GGA-PBEsol run on Pd3FePt4 [P4/mmm] finished: electronic density of states near the Fermi level (within about 0.2 eV) = 1.393 states/eV per atom, spin polarisation near the Fermi level = 0.29 %, isotropic shear modulus μ (Hill approximation) = 77.37 GPa, aggregate Young's modulus Y (VRH) = 209.7 GPa, elastic tensor component C11 = 399.1 GPa, elastic tensor component C12 = 138.6 GPa
TM run on cesium potassium vanadium bromide Cs2KVBr6 [Fm-3m] (remark: doubtful: the average over energy may be far from the value at the Fermi level itself, and can even change the other way) finished: electronic density of states near the Fermi level (within about 0.2 eV) = 0.766 states/eV per atom
r²SCAN run on intermetallic YHfPt2 [P4/mmm] (remark: doubtful) finished: electronic density of states near the Fermi level (within about 0.2 eV) = 0.657 states/eV per atom
GGA-PBEsol run on intermetallic Ti3MoCo4 [R-3m] finished: E_form = -0.25 eV per atom
PET-MAD-S 1.6 (machine-learned potential) run on cadmium mercury magnesium selenide CdHg3MgSe5 [Imm2] (remark: without LO-TO splitting) finished: highest optical phonon frequency at Γ = 286 cm^-1
HISS+SOC run on InGe2Te3 [Immm], +3% biaxial strain in the (001) plane, other dimensions held finished: calculated VBM–CBM gap = 0.00 eV
AM05 run on RbCuC2 [P42/mmc] finished: volume per atom = 25.5 Å³ per atom [experimental value: volume = 25.13 Å³/atom (diffraction)]
HSE06 run on lithium barium bismuth antimonide Li2Ba2BiSb [Imma], under biaxial strain of +2% in the (001) plane finished: volume per atom = 32.5 Å³ per atom